| Crystal | Space group | Case | Functional | Remark | Result | expt. |
|---|---|---|---|---|---|---|
| CoAl₂ | P4/mmm | Cd_Al, sublattice concentration 1/16 | PBEsol | - | substitution energy E_sub 1.07 eV | - |
| Cs₂KI₃ | P3̄m1 | (112̄0) facet, t_film = 10.5 Å | r²SCAN | - | ionisation energy 5.45 eV | - |
| Cr₈N | P4₂/mnm | (100) facet, t_film = 12.4 Å | HSE06 | - | work function 4.77 eV | - |
| ordered In₀.₂₅Ga₀.₇₅Sb | R3m | In_Ga[0] (site 6 of 6), vs. pure elements, 48 atoms/cell | PBEsol | - | ΔE_f 0.11 eV | - |
| ordered LaIn₀.₅Ga₀.₅ | Fm3̄m | (110) facet, t_film = 8.1 Å | r²SCAN+D3(BJ)-ATM | - | DOS near E_F (about ±0.2 eV) 1.140 states/eV per atom | - |
| NbRh₅In₄ | P4/mmm | (110) facet, t_film = 8.6 Å | r²SCAN | - | work function 4.52 eV | - |
| SiBiTe3 | P-31m | sheet, 2 layers | rVV10 | - | calculated direct band gap 1.097 eV | bulk SiBiTe3 (R-3): band gap 0.25 eV (infrared absorption edge) |
| Sc₃Sn₂Si₃ | P6̄2m | - | MS2 | doubtful: it includes the strain energy of another functional's geometry | formation energy per atom -0.39 eV per atom | - |
| MgCdSSe | Pm | - | r²SCAN+SOC | doubtful | harmonic average of the effective mass of holes over crystal directions 0.748 mₑ | - |
| Hf4NiGe4 | C2/m | (110) surface, 10.4 Å film | PBEsol | - | surface energy σ 2.25 J/m² | - |
| Ti₃Co₂Ga₃ | P6̄2m | (101̄0) facet, t_film = 5.7 Å | r²SCAN+rVV10 | - | calculated band-gap energy 0.00 eV | - |
| SrLaNiO₄ | I4mm | (100) facet, t_film = 5.7 Å | HSE06 | - | DOS near E_F (about ±0.2 eV) 0.034 states/eV per atom; DOS spin polarization near E_F 99.99 %; maximum atom-resolved spin moment 1.478 μB | - |
| Ta2N | P-31m | (10-11) surface, 10.0 Å film | r²SCAN+SOC | - | DOS near E_F (about ±0.2 eV) 0.539 states/eV per atom | - |
| TiTaAl | P6₃/mmc | (101̄0) facet, t_film = 15.8 Å | HSE12 | - | work function 3.96 eV | - |
| Cu₂CrS₄ | - | Au_Cu in a sheet, sublattice concentration 1/8 | r²SCAN-L | doubtful: it includes the strain energy of another functional's geometry | substitution energy E_sub 1.17 eV | - |
| YInO3 | P63cm | Gd substituting for Y (site 2 of 2), 1 in 6 | r²SCAN+SOC | - | net spin magnetic moment per cell 6.975 μB; maximum atom-resolved spin moment 6.728 μB; maximum absolute site-resolved orbital moment m_orb 0.003 μB | - |